Computed values

At the DFT-r2SCAN level, orthorhombic Ba-La-Ir compound BaLa5Ir3 (Pbca) shows a V/N of 32.0 Å3/atom. At the DFT-r2SCAN level, BaAu3GaS4 (C2221) shows a V/N of 25.4 Å3/atom. At the DFT-r2SCAN level, ZnHfO3 (Pca21) shows a V/N of 11.4 Å3/atom. At the DFT-r2SCAN level, monoclinic calcium manganese zinc phosphide CaMnZnP2 (P21/c) shows a V/N of 19.2 Å3/atom. According to DFT-r2SCAN, AgNiO3 (R-3) has a V/N of 10.7 Å3/atom. At the DFT-r2SCAN level, orthorhombic Cu2MoO4F2 (Pbcn) shows a V/N of 10.9 Å3/atom. According to r2SCAN+rVV10, Sn2Nb2O5 (P21/c) has a V/N of 15.4 Å3/atom. At the DFT-r2SCAN level, tetragonal zirconium iron germanide Zr4Fe4Ge7 (I4/mmm) shows a V/N of 15.7 Å3/atom. According to DFT-r2SCAN, monoclinic BaSiBi2 (P21) has a V/N of 34.6 Å3/atom. At the r2SCAN+rVV10 level, monoclinic AuSn2SiAs3 (Pc) shows a V/N of 23.4 Å3/atom. According to DFT-r2SCAN, Ca2RhSi (Pmc21) has a V/N of 24.0 Å3/atom. At the r2SCANh level, tetragonal zinc hafnium tungsten oxide ZnHfWO6 (P-421m) shows a V/N of 11.5 Å3/atom. In the lab, TaON (P21/c) shows a volume of 10.66 Å³/atom (diffraction). According to B3LYP, beta-TaON (P21/c) has a V/N of 10.9 Å3/atom. At the DFT-r2SCAN level, SrAg2SnO4 (P-1) shows a V/N of 14.4 Å3/atom. At the r2SCAN+rVV10 level, monoclinic Mg3SbP (C2/m) shows a V/N of 24.9 Å3/atom. At the DFT-r2SCAN level, tetragonal tantalum boride Ta20B13 (I4/mcm) (no spin) shows a V/N of 12.7 Å3/atom. According to r2SCAN+U, monoclinic Cr2O(SO4)2 (C2/c) has a V/N of 11.6 Å3/atom. At the r2SCAN+U level, tetragonal potassium iron oxide K13Fe17O32 (I-4) shows a V/N of 15.9 Å3/atom. According to r2SCAN+rVV10, tetragonal lanthanum scandium carbide LaScC2 (P42/mmc) has a V/N of 17.2 Å3/atom. At the DFT-r2SCAN level, orthorhombic Ti2GeWN6 (Ibca) shows a V/N of 10.5 Å3/atom. At the r2SCAN+rVV10 level, monoclinic MnGeS3 (P21) shows a V/N of 22.5 Å3/atom. In the lab, VN (Fm-3m) shows a volume of 8.77 Å³/atom (diffraction). At the DFT-r2SCAN level, VN (I4/mmm) shows a V/N of 8.9 Å3/atom. According to r2SCAN+rVV10, triclinic MoSbO5 (P1) has a V/N of 12.4 Å3/atom. At the r2SCAN+rVV10 level, monoclinic Sc2Ge2Te5 (Cm) shows a V/N of 28.6 Å3/atom.